{"compound": "tetragonal ordered In0.75Ga0.25P0.5As0.5", "space_group": "No. 115", "system": "shear strain of +1.5% between the [100] and [001] directions", "method": "r2SCAN+D4", "theoretical bandgap [eV]": 0.4}
{"compound": "hexagonal MoSSe", "space_group": "No. 187", "method": "PW91", "theoretical bandgap [eV]": 0.7, "measured": "MoSSe (P3m1): optical gap = 1.68 eV (film, 1 layer, photoluminescence)"}
{"compound": "delafossite AgTaN2", "system": "-0.5% (11-20) biaxial strain", "method": "r2SCAN", "theoretical bandgap [eV]": 1.1}
{"compound": "tetragonal Ba4PbSn5O15", "space_group": "No. 123", "system": "shear strain of +6.75% between the [100] and [001] directions", "method": "r2SCAN", "theoretical bandgap [eV]": 1.5}
{"compound": "YSc2AlN4", "space_group": "C2/m", "system": "+2% biaxial strain in the (100) plane", "method": "SCAN", "theoretical bandgap [eV]": 0.9}
{"compound": "hexagonal Nb2CGe", "space_group": "No. 194", "system": "in the Nb2CSn lattice", "method": "PBEsol", "theoretical bandgap [eV]": 0.0, "measured": "unstrained Nb2CGe (P63/mmc): band gap = 0 eV (a metal, no gap)"}
{"compound": "orthorhombic Sc3CoB2C2", "space_group": "No. 44", "system": "+0.5% (010) biaxial strain", "method": "PBEsol", "theoretical bandgap [eV]": 0.0}
{"compound": "rhombohedral ordered In0.8Ga0.2P0.6As0.4", "space_group": "No. 160", "system": "+2.4% (0001) biaxial strain", "method": "PBEsol", "remark": "doubtful: the gap is so narrow that the bands may be crossed or inverted", "theoretical bandgap [eV]": 0.1}
{"compound": "alpha-cristobalite germanium(IV) oxide", "system": "+2% (001) biaxial strain", "method": "PBEsol", "theoretical bandgap [eV]": 3.0, "measured": "unstrained GeO2 (rutile, P42/mnm): band gap = 4.68 eV"}
{"compound": "tetragonal CoAuZn2", "space_group": "No. 123", "method": "PBE", "theoretical bandgap [eV]": 0.0}
{"compound": "tetragonal ordered Na0.5Li0.5GaTe2", "space_group": "No. 121", "method": "MS2", "theoretical bandgap [eV]": 0.9}
{"compound": "orthorhombic iron tetraboride", "system": "under 2.5 GPa pressure", "method": "RPBE", "theoretical bandgap [eV]": 0.0, "measured": "FeB4 (Pnnm) at ambient pressure: band gap = 0 eV (a metal, no gap)"}
{"compound": "orthorhombic ordered CsTlBr1.5Cl1.5", "space_group": "No. 42", "system": "under uniaxial strain of +1.6% in the [010] direction", "method": "r2SCAN+D4", "theoretical bandgap [eV]": 1.0}
{"compound": "hexagonal-diamond germanium", "space_group": "No. 194", "system": "under uniaxial strain of -1.5% in the [11-20] direction", "method": "HSE06", "theoretical bandgap [eV]": 0.3}
{"compound": "delta′-NbN", "space_group": "P63/mmc", "system": "started as P63/mmc (form 2)", "method": "optB86b-vdW", "theoretical bandgap [eV]": 0.0, "measured": "NbN (phase not stated): band gap = 0 eV (a metal, no gap)"}
{"compound": "rock salt barium monosulfide", "space_group": "No. 225", "system": "under uniaxial strain of -1% in the [110] direction", "method": "PBEsol", "theoretical bandgap [eV]": 1.9, "measured": "unstrained BaS (NaCl type, Fm-3m): band gap = 3.81 eV (single crystal, 2 K, indirect, X conduction band to Gamma valence band)"}
{"compound": "rock-salt ZnO", "space_group": "Fm-3m", "method": "HSE06@PBE", "theoretical bandgap [eV]": 2.7, "measured": "ZnO (wurtzite, P63mc): band gap = 3.37 eV (bulk)"}
{"compound": "tetragonal ordered Al0.75In0.25N", "space_group": "No. 139", "system": "under uniaxial strain of -1.2% in the [001] direction", "method": "HSE06@PBE", "theoretical bandgap [eV]": 3.6}
{"compound": "AlN", "space_group": "P63/mmc", "method": "HSEsol", "theoretical bandgap [eV]": 6.2, "measured": "AlN (2H, P63mc): band gap = 6.2 eV (300 K)"}
{"compound": "cubic Cs2TlBiBr6", "space_group": "No. 225", "system": "(001)-plane biaxial strain: -2.25%, cell clamped out of plane", "method": "HSE06@PBE", "theoretical bandgap [eV]": 1.9}
{"compound": "cubic potassium metaaluminate", "space_group": "No. 227", "system": "in the RbAlO2 lattice", "method": "HSE06@PBE", "theoretical bandgap [eV]": 4.4}
{"compound": "rhombohedral CoPSe3", "space_group": "No. 148", "system": "under 4 GPa pressure", "method": "rev-vdW-DF2", "theoretical bandgap [eV]": 0.0}
{"compound": "wurtzite boron monophosphide", "method": "PBE0", "theoretical bandgap [eV]": 2.5, "measured": "BP (phase not stated): band gap = 2.1 eV (indirect, approximate)"}
{"compound": "MoIrCuAl6", "space_group": "I4mm", "method": "LDA", "theoretical bandgap [eV]": 0.0}
{"compound": "cubic GeHfO3", "space_group": "No. 221", "method": "WC", "theoretical bandgap [eV]": 1.4}
{"compound": "hexagonal InGaO3", "space_group": "P63/mmc", "system": "+3% uniaxial strain along [0001]", "method": "PBE0@PBE", "theoretical bandgap [eV]": 3.8, "measured": "unstrained InGaO3 (β-Ga2O3 type, C2/m): band gap = 3.3 eV (approximate)"}
{"compound": "orthorhombic CoNiSi", "space_group": "No. 38", "system": "in the PtNiSi lattice", "method": "r2SCAN", "theoretical bandgap [eV]": 0.0}
{"compound": "La2PbTiO6", "space_group": "R-3", "method": "r2SCANh", "theoretical bandgap [eV]": 3.2}
{"compound": "monoclinic ordered Sn0.25Ge0.25Si0.5O2", "space_group": "No. 10", "system": "under uniaxial strain of +3% in the [010] direction", "method": "GW (G0W0 from PBEsol)", "theoretical bandgap [eV]": 3.9}
{"compound": "cubic HfNiSi", "space_group": "No. 216", "system": "(001)-plane biaxial strain: +3%, cell clamped out of plane", "method": "GW (G0W0 from PBE)", "theoretical bandgap [eV]": 1.1}
{"compound": "ordered NbW0.5Mo0.5S3Se", "system": "2D form, ε_biax = +0.75% in plane", "method": "LDA", "theoretical bandgap [eV]": 0.0}
{"compound": "orthorhombic ScPb2NbO6", "space_group": "No. 38", "method": "HSEsol", "theoretical bandgap [eV]": 3.8, "measured": "ScPb2NbO6 (alloy, Pm-3m): band gap = 3.2 eV (optical absorption edge)"}